Computed values

MgBiO3 in R-3, -1% biaxial strain in the (10-10) plane by r2SCAN meta-GGA (remark: without LO-TO splitting) => highest phonon wavenumber at q = 0 (without LO–TO splitting) 602 1/cm
Li3LaAs2 in P-3m1 by HSE06 hybrid DFT (remark: without LO-TO splitting) => highest phonon wavenumber at q = 0 (without LO–TO splitting) 413 1/cm
Rb3GaH6 in Fm-3m by PET-OMat-S (machine-learned potential) (remark: without LO-TO splitting) => highest phonon wavenumber at q = 0 (without LO–TO splitting) 1456 1/cm
Cd4S3Te in Cm by r2SCAN meta-GGA (remark: without LO-TO splitting) => highest phonon wavenumber at q = 0 (without LO–TO splitting) 278 1/cm
Rh2Cu3 in R-3m by GGA-PBEsol (remark: without LO-TO splitting) => highest phonon wavenumber at q = 0 (without LO–TO splitting) 364 1/cm
Sc6Al2CN in Fm-3m by PET-OMAD-S (machine-learned potential) (remark: without LO-TO splitting) => highest phonon wavenumber at q = 0 (without LO–TO splitting) 535 1/cm
cubic ZnSe, +3% uniaxial strain along [001], other dimensions held by r²SCAN+D3(BJ)-ATM (remark: without LO-TO splitting) => highest phonon wavenumber at q = 0 (without LO–TO splitting) 199 1/cm [observed: unstrained ZnSe (zincblende, F-43m): highest zone-centre phonon = 207 cm⁻¹ (Raman scattering)]
Zr2C in P-31m by HSE06 hybrid DFT (remark: without LO-TO splitting) => highest phonon wavenumber at q = 0 (without LO–TO splitting) 555 1/cm
ZrTiGe2O8 in Immm by r2SCAN meta-GGA (remark: without LO-TO splitting) => highest phonon wavenumber at q = 0 (without LO–TO splitting) 832 1/cm
Hf2Mo2C3 in I4/mmm by GGA-PBEsol (remark: without LO-TO splitting) => highest phonon wavenumber at q = 0 (without LO–TO splitting) 761 1/cm
AgAsCO in P21/m by rVV10 (remark: without LO-TO splitting) => highest phonon wavenumber at q = 0 (without LO–TO splitting) 1870 1/cm
Ti6Mn3Al2Tl in Cmmm, on the lattice of Ti6Mn3TlIn2 by PET-OMat-S (machine-learned potential) (remark: without LO-TO splitting) => highest phonon wavenumber at q = 0 (without LO–TO splitting) 278 1/cm